r2SCAN+D3(BJ) gives wurtzite CdSe a volume of 29 Å³ per atom. As measured, it has a volume of 28.05 Å³/atom (diffraction).